Computed values

According to HSEsol, a (111)-oriented surface of Ge (germanium) (10.0 Å film, hydrogen-capped) has a calculated smallest direct gap of 0.962 eV.
According to HSE06@PBE, a sheet of HfSn3S8 (space group P-3m1) (1 layer) has a calculated smallest direct gap of 1.905 eV.
According to hybrid DFT (HSE06), a sheet of GeSb2STe3 (space group R3m) (1 layer) has a calculated smallest direct gap of 0.476 eV.
At the hybrid DFT (HSE06) level, an ultrathin sheet of 4H-tin disulfide (4 layers) shows a calculated smallest direct gap of 2.477 eV. As measured, bulk SnS2 (CdI2 type, P-3m1) has a smallest direct gap of 2.88 eV (single crystal, forbidden direct transitions, optical absorption).
At the HSEsol level, lonsdaleite silicon(10-10) (6.6 Å film, hydrogen-capped) shows a calculated smallest direct gap of 1.721 eV. Experimentally, bulk Si (diamond, Fd-3m) has a smallest direct gap of 3.4 eV (approximate).
According to hybrid DFT (HSE06), a (001)-oriented surface of LiGaO2 (lithium gallate) (space group I4_1/amd, tetragonal) (4.3 Å film) has a calculated smallest direct gap of 2.960 eV. In experiments on bulk LiGaO2 (Pna21), the band gap is 5.6 eV (powder, optical band gap).
At the PW91 level, NaCl-type sodium iodide shows a calculated smallest direct gap of 3.750 eV. In the lab, it shows a band gap of 5.86 eV.
At the DFT-LDA level, an ultrathin sheet of alpha-tin monoxide (space group P4/nmm, tetragonal) (1 layer) shows a calculated smallest direct gap of 3.193 eV. In experiments on bulk SnO (P4/nmm), the smallest direct gap is 2.5 eV.
According to PBE0@PBE, the (010) surface of BaSeS (space group Cc) (4.9 Å film) has a calculated smallest direct gap of 3.532 eV.
At the HSE06@PBE level, the (010) surface of MgCd2HgSe4 (space group Cm) (8.6 Å film) shows a calculated smallest direct gap of 2.197 eV.
According to DFT (PBEsol), ScIn2Cu3O6(010) (space group C2/m, monoclinic) (9.8 Å film) has a calculated smallest direct gap of 0.703 eV.
According to DFT (PBEsol), In5PAs4(100) (space group I-4m2, tetragonal) (8.6 Å film) has a calculated smallest direct gap of 0.892 eV.
At the vdW-DF-cx level, the (10-10) surface of wurtzite GaN (space group P63mc) (11.2 Å film) shows a calculated smallest direct gap of 1.479 eV. Experimentally, bulk GaN (wurtzite, P63mc) has a band gap of 3.4 eV (at Γ).
At the hybrid DFT (HSE06) level, a (11-20)-oriented surface of MgGeN2 (magnesium germanium nitride) (space group P3m1, trigonal) (6.5 Å film) shows a calculated smallest direct gap of 2.201 eV. Measurements on MgGeN2 (Pna21) find a band gap of 4.28 eV (film, optical transmittance).
According to DFT (PBE), MgSn2O3(010) (space group P2_1/m, monoclinic) (6.0 Å film) has a calculated smallest direct gap of 1.707 eV.
At the hybrid DFT (HSE06) level, the (110) surface of CsCl-type CsI (space group Pm-3m) (9.6 Å film) shows a calculated smallest direct gap of 4.310 eV. Measurements on bulk CsI (Pm-3m) find a band gap of 6.4 eV.
At the DFT (PBE) level, W2Se3S (space group Cm, monoclinic) shows a calculated smallest direct gap of 1.299 eV.
According to HSE06+D3(BJ), B1 scandium nitride(001) (4.5 Å film) has a calculated smallest direct gap of 1.543 eV. When bulk ScN (rock-salt, Fm-3m) is measured, the smallest direct gap is 2.1 eV.
At the hybrid DFT (HSE06) level, GaAl4P4As(11-20) (space group R3m, rhombohedral) (7.8 Å film) shows a calculated smallest direct gap of 2.273 eV.
At the hybrid DFT (HSE06) level, the (0001) surface of K3P (space group P63/mmc) (10.1 Å film) shows a calculated smallest direct gap of 0.811 eV.
According to DFT (r2SCAN), HfGeO4 (hafnium germanate) (space group Cmmm, orthorhombic) has a calculated smallest direct gap of 2.259 eV.
According to r²SCAN+rVV10, La2ScInO6(010) (space group P2_1/c, monoclinic) (5.9 Å film) has a calculated smallest direct gap of 3.264 eV.
According to DFT (PBE), Cd2AsI(11-20) (space group R3m, rhombohedral) (9.0 Å film) has a calculated smallest direct gap of 1.228 eV.
According to HSE06@PBE, In2Si2O7 (space group C2/m) has a calculated smallest direct gap of 4.440 eV.
At the HSE06@PBE level, Mg2Cd2Se3Te (space group P3m1, trigonal) shows a calculated smallest direct gap of 1.644 eV.
At the hybrid DFT (HSE06) level, a sheet of W2MoS3Se3 (space group Cm) (2 layers) shows a calculated smallest direct gap of 2.165 eV.
At the PBEsol+D3(BJ) level, BaAg2SnS4 (space group I222, orthorhombic) shows a calculated smallest direct gap of 0.945 eV.
According to HSE06@PBE, the (010) surface of Li4AlTaO6 (space group Amm2) (5.2 Å film) has a calculated smallest direct gap of 5.299 eV.
According to r²SCAN+D3(BJ)-ATM, CdZnSe2(11-20) (space group P3m1, trigonal) (8.2 Å film) has a calculated smallest direct gap of 2.219 eV. Experimentally, bulk CdZnSe2 (alloy, F-43m) has a band gap of 2.1 eV (experimental value quoted from Adachi's 2009 compilation).
According to DFT (PBEsol), Ag2BrI(11-20) (space group R3m, rhombohedral) (8.9 Å film) has a calculated smallest direct gap of 1.702 eV.
At the PBE+D3(BJ) level, wurtzite zinc selenide(10-10) (space group P6_3mc, hexagonal) (6.9 Å film) shows a calculated smallest direct gap of 2.074 eV. In experiments on bulk ZnSe (wurtzite, P63mc), the band gap is 2.83 eV.
According to vdW-DF2, an ultrathin sheet of Nb2S5 (space group Pmmn, orthorhombic) (2 layers) has a calculated smallest direct gap of 0.832 eV.